DFT results

Q: What does PBE+U give for Ba2Mn5Ge3O18 (P-6)?
A: The formation energy is -2.06 eV per atom.

Q: What does SevenNet-l3i5 (machine-learned potential) give for Nb$_4$BPSe$_2$ (P-3m1) (remark: doubtful: it relaxed to a cell whose proportions differ from the given one's by over 8%)?
A: The bulk modulus is 135 GPa.

Q: What does GGA-PBE give for AuGaSbCl (R3m) (P = 1.5 GPa)?
A: The density of states within about 0.2 eV of the Fermi level is 0.512 states/eV per atom and the mean Fermi velocity is 5.324 10⁵ m/s.

Q: What does GGA-PBEsol give for matlockite-type SrFBr (remark: without LO-TO splitting)?
A: The highest zone-center phonon is 288 cm⁻¹.

Task: estimate the PET-OMat-S (machine-learned potential) result for rhombohedral In$_2$O$_3$ (uniaxial [11-20] strain of +2.25%).
Answer: energy relative to the unstrained cell 3.692 meV/atom and uniaxial stress, positive in tension 3.988 GPa

Task: estimate the LDA result for cubic ZrO$_2$.
Answer: shear modulus (Hill average) 131.6 GPa, Young's modulus (Hill average) 341.8 GPa, elastic constant C11 587.1 GPa, elastic constant C12 131.3 GPa and elastic constant C44 89.53 GPa
Experiment gives it a Young's modulus of 210 GPa (cubic), a C11 of 410 GPa (cubic, single crystal, Y2O3-stabilised, 4-20 wt% Y2O3), a C12 of 110 GPa (cubic, single crystal, Y2O3-stabilised, 4-20 wt% Y2O3) and a C44 of 60 GPa (cubic, single crystal). Experiment gives ZrO2 (monoclinic, P21/c) a shear modulus of 96.3 GPa (polycrystal, 298 K).

Q: What does r²SCAN give for CdZn$_2$O$_3$ (P6$_3$mc) (uniaxial [0001] strain of +2.4%, laterally clamped) (remark: without LO-TO splitting)?
A: The highest zone-center phonon is 564 cm⁻¹.

Task: estimate the PET-OMat-S (machine-learned potential) result for MoSiC2 (P3m1).
Answer: lowest optical phonon at the zone centre (negative if imaginary) 142.8 cm⁻¹

Task: estimate the vdW-DF-cx result for GaB3N2Sb2 (Pmm2).
Answer: density of states within about 0.2 eV of the Fermi level 0.171 states/eV per atom

Q: What does GGA-PBE give for Sc$_2$LaAlO$_6$ (R3) (P = 6 GPa)?
A: The lattice constant a is 5.368 Å, the lattice constant c is 14.21 Å, the density is 4.941 g/cm³, the mean distance to the nearest neighbour is 2.013 Å, the shortest distance from Al to its first shell of neighbours is 1.942 Å and the longest distance from Al to its first shell of neighbours is 1.999 Å.

Q: What does PET-OMat-S (machine-learned potential) give for MgZnSc$_4$O$_8$ (F-43m)?
A: The volume is 12.3 Å³ per atom.

Task: estimate the GGA-PBEsol result for CsLuC$_2$O$_6$ (C2/c) (P = 5 GPa).
Answer: static dielectric constant 7.9

Task: estimate the GFN1-xTB (tight binding) result for Mo$_2$S$_3$Se (P3m1) (P = 1.5 GPa) (remark: doubtful: it relaxed to a cell whose proportions differ from the given one's by over 8%).
Answer: calculated band gap 0.83 eV
In the lab, Mo2S3Se (alloy, P63/mmc) shows an optical gap of 1.79 eV (1 layer, photoluminescence).

Q: What does GGA-PBEsol give for rutile GeO2 (P42/mnm) (+1.5% uniaxial strain along [001])?
A: The lowest optical phonon at the zone centre (negative if imaginary) is 156.1 cm⁻¹, the mean electronic relative permittivity is 4.485 and the long-wavelength refractive index (mean over directions) is 2.118.
Measurements on unstrained GeO2 (P42/mnm) find an electronic permittivity of 4.1 (in the basal plane). Measurements on unstrained GeO2 (tetragonal, rutile, P42/mnm) find a refractive index of 2.05.

Task: estimate the GGA-PBEsol result for FePt2Ni (P4/mmm).
Answer: volume 13.2 Å³ per atom

Q: What does GGA-PBEsol give for a sheet of InGaS2 (on the lattice of InGaSe2)?
A: The mean distance to the nearest neighbour is 2.473 Å, the height between the outermost atoms is 4.748 Å and the mean distance from the S site to its 3 nearest neighbours is 2.473 Å.